## layered LiCoO2
DFT-PBEsol results
conduction-band effective mass: 1.53 m₀

## NiAs2 [Pa-3, no. 205], constrained to the PtAs2 lattice
DFT-PBEsol results
average DOS within approximately ±0.4 eV of the Fermi level: 0.391 states/eV per atom

## In2NP [P-4m2, no. 115]
PET-OMAD-S (machine-learned potential) results
volume: 20.0 Å³/atom

## Ta2Re3 [R-3m]
PET-OMat-S (machine-learned potential) results
volume: 16.2 Å³/atom

## rock-salt ZrC [Fm-3m]
DFT-r2SCAN results
resistivity ρ at 300 K: 18.3 uOhm cm
experimental value: resistivity 42 μΩ cm (298 K)

## B1 NaI
DFT (LDA) results
hole effective mass (harmonic mean over directions): 0.674 m₀

## cubic BAs [F-43m], at 5 GPa
DFT-PBEsol results
volume: 13.1 Å³/atom
experimental value: BAs (F-43m) at ambient pressure: volume 13.63 Å³/atom (diffraction)

## Heusler TiCu2Al
EAM (force field) results
volume: 14.5 Å³/atom
experimental value: volume 13.66 Å³/atom (diffraction)